Simulation summary

PBEsol+DMFT predicts that HgMn5S4Se2 [P3m1, #156] has a largest lasting moment of a d shell in the paramagnet of 4.821 μB and a largest instantaneous moment of a d shell of 4.840 μB.
DFT-PBEsol gives Ca2SiSe4 [P21/m] a mean electron mass of 0.50 electron masses.
DFT-r2SCAN predicts that cubic AlK3F6 (initial space group: Immm) has an energy of formation of -3.44 eV per atom. When AlK3F6 (I41/a) is measured, the formation enthalpy is -3358.1 kJ/mol.
DFT-r2SCAN gives Hf2Zr2CN3 [P3m1] (at 4.5 GPa) a change in volume of -1.673 %.
HSE06+D3 predicts that C6H6BIO2 [P-1, #2] (under 1 GPa pressure) has a lattice constant a of 4.779 Å, a lattice constant b of 7.016 Å, a lattice constant c of 10.71 Å, a density of 2.312 g/cm³, a mean distance to the nearest neighbour of 1.177 Å and a shortest distance from B to its first shell of neighbours of 1.362 Å. Experimentally, C6H6BIO2 (P-1) has a = 4.913, b = 7.259, c = 11.19 Å (single crystal, 193 K, single-crystal X-ray diffraction, on the paper's own axes).
DFT-r2SCAN gives Al2W5C3 [R-3m, #166] ((11-20) in-plane biaxial strain of -1.5%) a volume of 12.6 Å³ per atom.
DFT-r2SCAN gives HgCdSi2P4 [I-4, #82] (cell parameters taken from MgHgSi2P4) a hole mass (harmonic mean over directions) of 0.278 m_e.
DFT-PBEsol gives Al3InSbAs3 [P3m1, #156] (cell parameters taken from GaAl3SbAs3) a shear modulus (Hill average) of 30.69 GPa, a Young's modulus (Hill average) of 81.33 GPa, an elastic constant C11 of 121.9 GPa, an elastic constant C12 of 59.27 GPa and an elastic constant C13 of 47.31 GPa.
DFT-HSE06 predicts that Au2Zn2F7 [C2/m] (remark: doubtful: the average over energy may be far from the value at the Fermi level itself, and can even change the other way) has a density of states within about 0.4 eV of the Fermi level of 0.238 states/eV per atom.
DFT (LDA) gives epsilon-InAu3 (applied [010]–[100] shear of +0.75%) a density of states within about 0.2 eV of the Fermi level of 0.306 states/eV per atom.
DFT-HSE06 predicts that AlIn3YN5 [Imm2, #44] (cell parameters taken from ScIn3AlN5) has a theoretical smallest direct gap of 1.593 eV, a hole mass (harmonic mean over directions) of 0.644 m_e, a shear modulus (Hill average) of 46.80 GPa, a Young's modulus (Hill average) of 129.2 GPa, a Poisson's ratio (Hill average) of 0.380 and a longitudinal speed of sound in a polycrystal of 6.218 km/s.
DFT (LDA) predicts that FeNa2GeS4 [C2, #5] (spin spiral, turn angle 120°) has a net moment of 0.00 μB per atom.
SevenNet-0 (machine-learned potential) gives AlPdNi2 [P4/mmm, #123] a volume of 12.5 Å³ per atom.
DFT-HSE06 predicts that wurtzite InAs [P63mc, #186] ((10-10) biaxial strain, ε∥ = +1.6%, ε⊥ = 0) has a theoretical band gap of 0.24 eV. In the lab, InAs (wurtzite, P63mc) shows a band gap of 0.44 eV (nanostructure, 300 K, polarized photocurrent spectroscopy).
PET-OMat-S+D3(BJ) (machine-learned potential) gives Cu3K2RbP2 [R-3m, #166] (uniaxial strain ∥ [11-20]: +1.5%) an energy relative to the unstrained cell of 0.547 meV/atom and a uniaxial stress, positive in tension of 0.498 GPa.
BEEF-vdW gives RhNiCsCl6 [P-31m, #162] a largest spin moment on one atom of 1.266 μB.
DFT-r2SCAN gives a sheet of AlOCl an electron affinity of 1.32 eV.
DFT-r2SCAN gives Pb3NiN2O [P4/mmm] a volume of 17.6 Å³ per atom.
DFT-r2SCAN predicts that Al2Sr3O6 [I4/mmm, #139] ((100) in-plane biaxial strain of -1.2%) has a mean electron mass of 0.63 electron masses.
DFT-r2SCAN gives VTi3S6Se2 [P3m1, #156] (remark: doubtful: it includes the strain energy of another functional's geometry) an energy of formation of -1.22 eV per atom.
PET-OMat-S+D3(BJ) (machine-learned potential) gives NaBaHgSb [F-43m] a lowest optical phonon at the zone centre (negative if imaginary) of 55.65 cm⁻¹.
optB88-vdW gives PtSe [R-3m, #166] a density of states within about 0.2 eV of the Fermi level of 0.607 states/eV per atom and a mean Fermi velocity of 5.791 10⁵ m/s.
PBEsol+DMFT gives Mn4LaCaAs4 [P4/mmm, #123] a largest lasting moment of a d shell in the paramagnet of 3.470 μB and a largest instantaneous moment of a d shell of 3.640 μB.
DFT-PBEsol predicts that CrLiSe2 [P-3m1, #164] has a net moment of 0.75 μB per atom.